## columbite-type SnO2
HSE06@PBE results
computed energy band gap: 2.6 eV
experimental value: SnO2 (Pbcn): band gap 3.74 eV (film, optical transmission)

## NiSb2 in Pnnm, +1.6% biaxial strain in the (010) plane
rev-vdW-DF2 results
density of states within about 0.2 eV of the Fermi energy: 0.453 states/eV per atom
strain-induced change in total energy: 5.828 meV/atom
mean in-plane stress (negative in compression): 2.589 GPa

## InGaSe2, sheet, +3.2% uniaxial strain along a shortest lattice vector, other dimensions held
HSE06@PBE results
computed energy band gap: 2.2 eV

## CdHgZnS3 in P3m1, (0001) biaxial strain, ε_∥ = +2%, ε_⊥ = 0
Stillinger-Weber (force field) results
remark: without LO-TO splitting
highest phonon wavenumber at q = 0 (without LO–TO splitting): 423 cm⁻¹

## Pd3NiGeSi3 in Pm
DFT (r2SCAN) results
density of states within about 0.2 eV of the Fermi energy: 0.270 states/eV per atom

## α-Si3N4, (11-20) in-plane biaxial strain of -1.5%
GFN1-xTB (tight binding) results
average volume per atom: 11 Å^3/atom
experimental value: unstrained Si3N4 (P31c): volume 10.49 Å³/atom (diffraction)

## ThRu2Ge2 in I4/mmm, ε = +1.6% along [110], all other strain components zero
DFT (PBEsol) results
density of states within about 0.2 eV of the Fermi energy: 0.484 states/eV per atom
strain-induced change in total energy: 4.217 meV/atom
uniaxial stress (tension positive): 4.675 GPa

## Bi2Sb2Se3Te3 in Pm
PBE0@PBE results
computed energy band gap: 0.7 eV